{"compound": "SiO2", "space_group": "I4/mcm", "method": "PBE+D3(BJ)", "harmonic average of the effective mass of holes over crystal directions [mₑ]": 2.705}
{"compound": "In2NP", "space_group": "P-4m2", "method": "RPBE", "heat of formation [eV per atom]": 0.06}
{"compound": "Mo3VN4", "space_group": "P-3m1", "method": "PET-OMat-S (machine-learned potential)", "softest optical mode frequency at q = 0 (negative if unstable) [1/cm]": 125.7}
{"compound": "Cr3SnN", "space_group": "R-3m", "method": "PBE", "heat of formation [eV per atom]": -0.15}
{"compound": "ordered Ta0.75Nb0.25C", "space_group": "Cmmm", "method": "MACE-MPA-0 (machine-learned potential)", "arithmetic mean of the Voigt and Reuss shear moduli [GPa]": 207.2, "E_Hill [GPa]": 524.5}
{"compound": "rock salt TiC", "system": "under uniaxial strain of +2% in the [001] direction", "method": "PBEsol", "atomic volume [Å³/atom]": 10.1, "experiment": "unstrained TiC (Fm-3m): volume 10.13 Å³/atom (diffraction)"}
{"compound": "SiHfO4", "space_group": "Cmmm", "method": "GW (G0W0 from PBE)", "calculated smallest direct gap [eV]": 3.795}
{"compound": "Mg3Cd2Zn3S8", "space_group": "Cmm2", "method": "PBE0@PBE", "calculated smallest direct gap [eV]": 3.978}